Simulation summary

| compound | symmetry | theory | remark | top zone-centre optical mode [cm⁻¹] | experimental value |
|---|---|---|---|---|---|
| CdLi2O4Si | Pmn21 | r²SCAN | without LO-TO splitting | 932 | - |
| O5TeZn2 | C2/c | r²SCAN | without LO-TO splitting | 743 | - |
| In2P2Sr | P63/mmc | r²SCAN+rVV10 | without LO-TO splitting | 288 | - |
| ordered Ba0.5Ca0.5Al2O4 | Imm2 | r²SCAN | without LO-TO splitting | 898 | - |
| AgBi2NbO6 | P21/c | r²SCAN | has imaginary modes; without LO-TO splitting | 783 | - |
| B2MgO6Sr2 | C2/m | r²SCAN | without LO-TO splitting | 1271 | - |
| As2Ca2Sr | P-3m1 | r²SCAN+rVV10 | without LO-TO splitting | 222 | - |
| BBa2Cl17Zr6 | I4/m | r²SCAN+rVV10 | without LO-TO splitting | 663 | - |
| NbO2 (niobium(IV) oxide) | C2 | r²SCAN | without LO-TO splitting | 819 | - |
| Ba2Br2O | Ibam | r²SCAN+rVV10 | without LO-TO splitting | 413 | - |
| Au2LaO16S4 | C2/m | r²SCAN | without LO-TO splitting | 1224 | - |
| AlB6O18Sr6Y | R-3 | r²SCAN | without LO-TO splitting | 1338 | - |
| F11Fe6O | Cm | r²SCAN+U | without LO-TO splitting | 714 | - |
| Mn2O7Y2 | Fd-3m | PBEsol+U | without LO-TO splitting | 667 | highest zone-centre phonon 591 cm⁻¹ (powder, Raman) |
| KSmS2 | R-3m | r²SCAN+rVV10 | without LO-TO splitting | 270 | - |
| CrP4 | C2/c | r²SCAN | without LO-TO splitting | 518 | - |
| As4In2Sr3 | Pnnm | r²SCAN+rVV10 | without LO-TO splitting | 221 | - |
| CuNi3 | P4/mmm | r²SCAN | without LO-TO splitting | 297 | - |
| O4Y2 | C2/m | r²SCAN | without LO-TO splitting | 897 | - |
| ordered Cs0.5K0.5C2N3 | C2/c | r²SCAN | without LO-TO splitting | 2269 | - |
| irarsite (IrAsS) | P213 | r²SCAN | without LO-TO splitting | 393 | - |
| Br2Cu3O4Sr2 | I4/mmm | PBEsol+U | without LO-TO splitting | 599 | - |
| ordered ZnGe0.5Si0.5N2 | P21 | r²SCAN | without LO-TO splitting | 899 | - |
| ordered Cd0.5Zn0.5Se | Pnma | r²SCAN+rVV10 | has imaginary modes; without LO-TO splitting | 246 | - |
| Ag2GaS4Sb | Pmn21 | r²SCAN | without LO-TO splitting | 371 | - |
| NaPO3 | P-1 | r²SCAN | without LO-TO splitting | 1293 | - |
| AlNZr3 | Cmcm | r²SCAN | without LO-TO splitting | 507 | - |
| Ba2S4Sn | Ama2 | r²SCAN+rVV10 | without LO-TO splitting | 351 | - |
| Bi2MoO6 | Pbca | r²SCAN | has imaginary modes; without LO-TO splitting | 906 | Bi2MoO6 (gamma, Pca21): highest zone-centre phonon 853 cm⁻¹ (powder, Raman) |
| Al3Ni5 | Cmmm | r²SCAN | without LO-TO splitting | 409 | - |
| Sn2GeF8 | C2/m | r²SCAN+rVV10 | has imaginary modes; without LO-TO splitting | 614 | - |
| C2ILaO6 | C2/c | r²SCAN | without LO-TO splitting | 1584 | - |